First-principles data

When TiMnH in Pmma, No. 51 is calculated with r²SCAN, the bulk modulus B is 95 GPa. We ran r²SCAN on Li2YFe3Te6 in P-31m and found that its bulk modulus B is 49 GPa. We ran r2SCAN+U on ZnCoFe4O8 in F-43m, No. 216 and found that its bulk modulus B is 184 GPa. We ran r²SCAN on MgVO2 in Fd-3m, No. 227 and found that its bulk modulus B is 178 GPa. We ran r²SCAN on Ba2AlAtO6 in Fm-3m, No. 225 and found that its bulk modulus B is 149 GPa. When Gd2RuO5 in Pnma, No. 62 is calculated with r²SCAN, the bulk modulus B is 139 GPa. We ran r2SCAN+U on Pb3Fe4O9 in R-3, No. 148 and found that its bulk modulus B is 74 GPa. When Mn3BeB16 in P2/m is calculated with r²SCAN, the bulk modulus B is 260 GPa. We ran r2SCAN+rVV10 on Mn4SiTe2 in I4/mmm, No. 139 and found that its bulk modulus B is 28 GPa. We ran r²SCAN on HfV3Al12 in P4_2/mnm, No. 136 and found that its bulk modulus B is 125 GPa. We ran r²SCAN on TeO3 in P-1, No. 2 and found that its bulk modulus B is 54 GPa. When CaY5Ni2N6 in P4mm, No. 99 is calculated with PBEsol, the bulk modulus B is 150 GPa. When ScPtSi in P-62m is calculated with r²SCAN, the bulk modulus B is 167 GPa. Measurements on TiO2 (P42/mnm) find a bulk modulus of 210 GPa (rutile). We ran r2SCAN+U on rutile TiO2 in P4_2/mnm, No. 136 and found that its bulk modulus B is 235 GPa. We ran r²SCAN on MgMn2N2 in C2/m, No. 12 and found that its bulk modulus B is 124 GPa. When ScZrVFe3 in P6_3mc, No. 186 is calculated with r²SCAN, the bulk modulus B is 110 GPa. We ran r²SCAN on ScCoPdIn in F-43m and found that its bulk modulus B is 122 GPa. When TlAgBiF6 in Cmmm, No. 65 is calculated with r²SCAN, the bulk modulus B is 77 GPa. When Ti10RhSb5 in I422 is calculated with r²SCAN, the bulk modulus B is 132 GPa. Experimentally, MgSe (Fm-3m) has a bulk modulus of 62.8 GPa (powder, energy-dispersive X-ray diffraction under pressure). We ran r²SCAN on rock-salt MgSe in Fm-3m, No. 225 and found that its bulk modulus B is 66 GPa. When BaMgO2 in P3121 is calculated with r²SCAN, the bulk modulus B is 86 GPa. In the lab, Zn0.5Mn0.5Se (alloy) shows a bulk modulus of 55 GPa (ultrasonic). When ZnMnSe2 in I-42d is calculated with r²SCAN, the bulk modulus B is 58 GPa. We ran r²SCAN on Na2AgSiO4 in P4/nmm and found that its bulk modulus B is 78 GPa. We ran r2SCAN+U on Mg2HgNi3O6 in R-3m, No. 166 and found that its bulk modulus B is 169 GPa.